Computed values

Task: estimate the HSE06@PBE result for an ultrathin sheet of Bi$_{3}$SbS$_{3}$Te$_{3}$ (remark: doubtful).
Answer: ionization potential 6.00 eV

Task: estimate the revPBE result for the (110) surface plane of zincblende CdSe in F$\bar{4}$3m, No. 216 (film 11.0 angstroms in thickness).
Answer: ionization potential 5.60 eV
Experimentally, CdSe (phase not stated) has an ionisation energy of 6.62 eV (single crystal, (110) face, 1x1 surface).

Task: estimate the revPBE result for an ultrathin sheet of Ti$_{2}$N$_{2}$ClBr in R3m, No. 160 (1L nanosheet) (remark: doubtful).
Answer: ionization potential 5.94 eV

Task: estimate the PBE0@PBE result for the (010) surface plane of GeSi$_{2}$N$_{4}$ in P2$_{1}$/m, No. 11 (film 5.9 angstroms in thickness).
Answer: ionization potential 7.45 eV

Q: What does r²SCAN+D3(BJ) give for an ultrathin sheet of MoSSe in Cm, No. 8 (1L nanosheet)?
A: The ionization potential is 5.79 eV.

Q: What does HSE06@PBE give for the (11$\bar{2}$0) surface plane of ordered Al$_{0.5}$In$_{0.5}$N in R3m, No. 160 (film 6.6 angstroms in thickness)?
A: The ionization potential is 6.10 eV.

Q: What does DFT (LDA) give for an ultrathin sheet of ordered In$_{0.5}$Ga$_{0.5}$S in R3m, No. 160 (N = 4 layers) (remark: doubtful)?
A: The ionization potential is 5.05 eV.

Q: What does DFT-PBE give for the (001) surface plane of clinopyroxene MgGeO$_{3}$ (film 7.6 angstroms in thickness)?
A: The ionization potential is 6.39 eV.

Task: estimate the r²SCAN+D3(BJ) result for a sheet of 3R-WS2 in R3m (2 layers) (remark: doubtful).
Answer: ionization potential 5.45 eV
As measured, WS2 (R3m) has an ionisation energy of 5.74 eV (film, 1 layer).

Q: What does DFT-r2SCAN give for an ultrathin sheet of orthorhombic GeS (N = 4 layers)?
A: The ionization potential is 5.10 eV.
When GeS (orthorhombic (GeS-type, Pnma)) is measured, the ionisation energy is 5.7 eV (photoemission).

Task: estimate the PBE+D3(BJ) result for an ultrathin sheet of MoSTe in R3m, No. 160 (1L nanosheet) (remark: doubtful).
Answer: ionization potential 4.43 eV

Q: What does DFT-PBEsol give for the (11$\bar{2}$0) surface plane of ordered Mg$_{0.5}$Hg$_{0.5}$Se in R3m, No. 160 (film 6.4 angstroms in thickness)?
A: The ionization potential is 5.63 eV.

Task: estimate the DFT-HSE06 result for a sheet of InTe.
Answer: ionization potential 5.46 eV

Task: estimate the DFT-PBE result for a thin film exposing the (110) face of ordered Sc$_{0.5}$In$_{0.5}$N (t$_{film}$ ≈ 9 Å, surface ∥ parent {100}_cubic, outermost Sc → Al).
Answer: ionization potential 4.29 eV

Q: What does DFT (LDA) give for a sheet of WMoO6 in Pm (2 layers) (remark: doubtful)?
A: The ionization potential is 7.99 eV.

Q: What does DFT (LDA) give for the (100) surface plane of rutile (TiO$_{2}$) (film 4.6 angstroms in thickness)?
A: The ionization potential is 8.30 eV.
In the lab, TiO2 (P42/mnm) shows an ionisation energy of 8 eV ((110) face).

Task: estimate the rev-vdW-DF2 result for a sheet of PAsO4 in Pnma (1 layer).
Answer: ionization potential 8.87 eV

Q: What does DFT-HSE06 give for the (11$\bar{2}$0) surface plane of Al$_{2}$NP in R3m, No. 160 (film 5.2 angstroms in thickness)?
A: The ionization potential is 5.77 eV.

Task: estimate the HSE03 result for Bi$_{Sn}$ in a sheet of tin selenide SnSe$_{2}$ (14.3% Bi-doped).
Answer: ionization potential 6.34 eV

Q: What does PW91 give for a sheet of HfPtS4 in P2/m (2 layers) (remark: doubtful: the cells may differ in a second way, such as a distortion that only some of them made, so their differences needn't come from the stated change)?
A: The ionization potential is 6.25 eV.

Q: What does DFT-PBEsol give for the (11-20) surface of TlGaPAs in P3m1 (10.2 Å film)?
A: The ionization potential is 4.87 eV.

Task: estimate the DFT (LDA) result for the (11$\bar{2}$0) surface plane of hafnium zirconium sulfide HfZr$_{2}$S$_{6}$ in P$\bar{3}$m1, No. 164 (film 9.4 angstroms in thickness).
Answer: ionization potential 5.24 eV

Task: estimate the DFT (LDA) result for the (010) surface of AgBiO2 in C2/m (3.5 Å film).
Answer: ionization potential 5.14 eV

Q: What does DFT-PBEsol give for the (010) surface plane of ordered Ga$_{0.5}$Al$_{0.5}$As in Cm, No. 8 (film 10.1 angstroms in thickness)?
A: The ionization potential is 5.16 eV.

Task: estimate the DFT-PBEsol result for the (11$\bar{2}$0) surface plane of Ge$_{2}$SiC in R3m, No. 160 (film 3.5 angstroms in thickness).
Answer: ionization potential 4.77 eV

Task: estimate the DFT-PBE result for the (110) surface plane of β-cristobalite SiO$_{2}$ in I$\bar{4}$2d, No. 122 (film 12.5 angstroms in thickness).
Answer: ionization potential 8.17 eV
Measurements on SiO2 (amorphous) find an ionisation energy of 9.4 eV.

Q: What does DFT-PBEsol give for the (11$\bar{2}$0) surface plane of TiCaO$_{2}$Te in P3m1, No. 156 (film 3.7 angstroms in thickness)?
A: The ionization potential is 4.77 eV.

Q: What does RPBE give for the (010) surface plane of BaNCSCl in P2$_{1}$/m, No. 11 (film 9.1 angstroms in thickness)?
A: The ionization potential is 5.63 eV.

Q: What does PBE+D3 give for the (11$\bar{2}$0) surface plane of H$_{2}$Cd$_{2}$O$_{2}$BrCl in P3m1, No. 156 (film 9.2 angstroms in thickness)?
A: The ionization potential is 6.73 eV.

Q: What does DFT (LDA) give for a sheet of InGaSeTe in Cm (1 layer)?
A: The ionization potential is 5.68 eV.

Q: What does DFT-r2SCAN give for the (010) surface of GeSiO4 in Cmmm (12.4 Å film)?
A: The ionization potential is 8.17 eV.

Q: What does PBEsol+D3 give for the (11$\bar{2}$0) surface plane of Al$_{3}$Ga$_{2}$AsSb$_{4}$ in R3m, No. 160 (film 4.3 angstroms in thickness)?
A: The ionization potential is 4.99 eV.